{"formula": "LaFeSi", "sg": "P4/nmm", "case": "at 5 GPa", "xc": "GGA-PBEsol", "cell length a [Å]": 3.999, "lattice parameter c [Å]": 6.735, "D_calc [g/cc]": 6.871, "mean distance to the closest neighbouring atom [Å]": 2.507, "shortest bond length from Si to its first coordination sphere [Å]": 2.283, "longest Si bond length in the first coordination shell [Å]": 2.283, "observed": "LaFeSi (Cu2Sb type, P4/nmm) at ambient pressure: a = 4.052, c = 7.179 Å"}
{"formula": "zinc-blende SiGe", "xc": "GW (G0W0 from PBE)", "theoretical min. direct gap [eV]": 2.549}
{"formula": "chalcopyrite LiGaTe2", "sg": "I-42d, tetragonal", "xc": "HSE06@PBE", "theoretical min. direct gap [eV]": 2.454, "observed": "band gap = 2.31 eV (chalcopyrite)"}
{"formula": "Sc4Ir7Co", "sg": "C2/m", "case": "+2.4% uniaxial strain along [001], other dimensions held", "xc": "r²SCAN", "remark": "doubtful: it includes the strain energy of another functional's geometry", "E_strain [meV/atom]": 2.611}
{"formula": "anatase TiO2", "sg": "I4_1/amd, tetragonal", "case": "-2.4% uniaxial strain along [001]", "xc": "GGA-PBEsol", "minimum optical phonon frequency ω_min at the Γ point (imaginary modes negative) [cm^-1]": 128.1}
{"formula": "CuH", "sg": "P6_3mc, hexagonal", "case": "-1% biaxial strain in the (10-10) plane", "xc": "GGA-PBEsol", "volume per atom [Å³ per atom]": 8, "observed": "unstrained CuH (P63mc): volume = 8.36 Å³/atom (diffraction)"}
{"formula": "TaMoS2Se2", "case": "atomically thin sheet", "xc": "GGA-PBEsol", "remark": "doubtful", "mean density of states in a window of roughly ±0.2 eV centred on EF [states/eV per atom]": 0.410}
{"formula": "LaSb2", "sg": "Cmcm, orthorhombic", "xc": "GGA-PBEsol", "mean density of states in a window of roughly ±0.2 eV centred on EF [states/eV per atom]": 0.521}
{"formula": "Mg2PdZn", "sg": "P4/mmm, tetragonal", "case": "-2% uniaxial strain along [110]", "xc": "r²SCAN", "remark": "doubtful", "average band velocity magnitude at EF [10⁵ m/s]": 9.669}
{"formula": "BaSrO2", "sg": "P4/mmm, tetragonal", "case": "at 12 GPa", "xc": "GGA-PBEsol", "relative volume change [%]": -10.52}
{"formula": "HfZrS4", "sg": "P-3m1, trigonal", "case": "at 4 GPa", "xc": "PBE+D3(BJ)", "volume per atom [Å³ per atom]": 20}
{"formula": "PbO", "case": "atomically thin sheet", "xc": "GGA-PBE", "mean distance to the closest neighbouring atom [Å]": 2.349, "out-of-plane distance between the outermost atoms [Å]": 2.380, "cell length a [Å]": 4.051, "⟨dNN⟩ (Pb site, 4-fold coordination) [Å]": 2.349}
{"formula": "MnNiP", "sg": "P-62m, hexagonal", "xc": "SevenNet-l3i5 (machine-learned potential)", "ΔEf [eV atom⁻¹]": -0.6}
{"formula": "rock-salt MgSe", "case": "+1.5% uniaxial strain along [110], other dimensions held", "xc": "HSE06@PBE", "theoretical min. direct gap [eV]": 3.179, "observed": "unstrained MgSe (zinc blende, F-43m): band gap = 4.05 eV (300 K)"}
{"formula": "ZrTiPd2Sn2", "sg": "P-4m2, tetragonal", "xc": "r²SCAN", "remark": "without LO-TO splitting", "highest-frequency Γ mode without LO–TO splitting [cm^-1]": 225}
{"formula": "La2PtIn5Ga5", "sg": "I-4m2, tetragonal", "xc": "r²SCAN", "theoretical E_gap [eV]": 0.0}
{"formula": "Li2PdAl", "sg": "F-43m, cubic", "xc": "PET-MAD-S 1.6 (machine-learned potential)", "remark": "without LO-TO splitting", "highest-frequency Γ mode without LO–TO splitting [cm^-1]": 434}
{"formula": "PtPdSi", "sg": "F-43m", "xc": "DFT-LDA", "volume per atom [Å³ per atom]": 15}
{"formula": "Cd6SeTe5", "sg": "Cm, monoclinic", "xc": "PET-MAD-S 1.6 (machine-learned potential)", "Hill shear modulus [GPa]": 13.02, "Young's modulus (Voigt–Reuss–Hill average) [GPa]": 35.15, "Poisson's ratio (Voigt–Reuss–Hill average)": 0.350, "polycrystalline P-wave velocity [km/s]": 3.161, "vt (polycrystal) [km/s]": 1.519, "Debye temperature from elastic constants [K]": 156.7}
{"formula": "BaNi2P2", "sg": "I4/mmm, tetragonal", "case": "-2% biaxial strain in the (001) plane", "xc": "GGA-PBE", "volume per atom [Å³ per atom]": 18}
{"formula": "CoFeNi6", "sg": "Cmmm, orthorhombic", "xc": "GGA-PBEsol", "volume per atom [Å³ per atom]": 11}
{"formula": "Ru4Ge3Si", "sg": "R3, rhombohedral", "case": "-1.5% biaxial strain in the (0001) plane, other dimensions held", "xc": "rev-vdW-DF2", "remark": "doubtful: the gap is so narrow that the bands may be crossed or inverted", "theoretical E_gap [eV]": 0.1}
{"formula": "GaVO4", "sg": "Cmmm, orthorhombic", "xc": "PW91", "volume per atom [Å³ per atom]": 10}
{"formula": "In7CCl12", "sg": "R-3", "xc": "PET-MAD-S 1.6 (machine-learned potential)", "remark": "without LO-TO splitting", "highest-frequency Γ mode without LO–TO splitting [cm^-1]": 265}
{"formula": "Cd4Se3Te", "sg": "P3m1, trigonal", "xc": "SevenNet-l3i5 (machine-learned potential)", "elastic tensor component C44 [GPa]": 11.04, "Poisson's ratio (Voigt–Reuss–Hill average)": 0.361, "polycrystalline P-wave velocity [km/s]": 3.251, "vt (polycrystal) [km/s]": 1.516, "Debye temperature from elastic constants [K]": 160.9}
{"formula": "SnSiO4", "sg": "P2, monoclinic", "case": "-1.2% biaxial strain in the (100) plane", "xc": "GGA-PBEsol", "longest Si bond length in the first coordination shell [Å]": 1.652, "out-of-plane strain ε⊥ for the (100) orientation [%]": 0.825}
{"formula": "2H-NbSe2", "sg": "P63/mmc", "case": "-1% biaxial strain in the (0001) plane", "xc": "optB88-vdW", "mean density of states in a window of roughly ±0.2 eV centred on EF [states/eV per atom]": 0.897}
{"formula": "MgZnSn2O6", "sg": "R3, rhombohedral", "case": "at 6 GPa", "xc": "GGA-PBEsol", "minimum optical phonon frequency ω_min at the Γ point (imaginary modes negative) [cm^-1]": 137.8, "mean electronic dielectric constant ε∞": 4.232, "long-wavelength refractive index n∞ averaged over polarisation directions": 2.057, "Δn (ne − no)": -0.079}
{"formula": "ZnRh2O4", "sg": "Fd-3m, cubic", "case": "-1% biaxial strain in the (001) plane", "xc": "GGA-PBE", "D_calc [g/cc]": 7.022, "mean distance to the closest neighbouring atom [Å]": 2.031, "shortest bond length from Rh to its first coordination sphere [Å]": 2.058, "longest Rh bond length in the first coordination shell [Å]": 2.065, "out-of-plane strain ε⊥ for the (001) orientation [%]": 1.120}
{"formula": "Sc4YN5", "sg": "I4/mmm, tetragonal", "case": "-1% uniaxial strain along [001]", "xc": "DFT-LDA", "mean density of states in a window of roughly ±0.2 eV centred on EF [states/eV per atom]": 0.030}
{"formula": "cubic AlP", "case": "+1.2% biaxial strain in the (110) plane", "xc": "HSE", "theoretical E_gap [eV]": 2.3, "observed": "unstrained AlP (zincblende, F-43m): band gap = 2.45 eV (298 K, indirect)"}
{"formula": "In2ClBr", "sg": "R-3m", "xc": "GGA-PBE", "remark": "doubtful: it includes the strain energy of another functional's geometry", "ΔEf [eV atom⁻¹]": -0.8}